First-principles data

formula; symmetry; case; theory; remark; result; experiment
Cd2HgS2Se; No. 44; -; PBEsol; -; volume 26.1 Å³/atom; -
SbSI; No. 11; -1% uniaxial strain parallel to [100]; rev-vdW-DF2; -; calculated band gap 1.26 eV; unstrained SbSI (phase not stated): optical gap = 2.0 eV (approximate, intrinsic absorption edge)
perovskite LaScO3; -; +4.5% uniaxial strain parallel to [100]; PBEsol; -; "energy relative to the unstrained cell 14.85 meV/atom; uniaxial stress, positive in tension 8.118 GPa"; -
Ga2AlPAs2; P3m1; -; r2SCAN+D3(BJ)-ATM; -; calculated band gap 1.52 eV; -
MgZnO2; No. 166; +1% uniaxial strain parallel to [11-20]; PBEsol+D3; -; "energy relative to the unstrained cell 0.737 meV/atom; uniaxial stress, positive in tension 2.422 GPa"; -
Na4CuPdF8; No. 2; +2.4% biaxial strain parallel to (001), zero out-of-plane strain; r2SCAN+D3(BJ)-ATM; -; largest spin moment on one atom 0.761 μB; -
tetragonal ZnF2; -; -; PET-OMat-S (machine-learned potential); -; volume 12.2 Å³/atom; volume = 11.56 Å³/atom (293 K, diffraction)
Ag2TaNbO6; No. 8; -; PBE; doubtful; hole mass (harmonic mean over directions) 1.694 m_e; -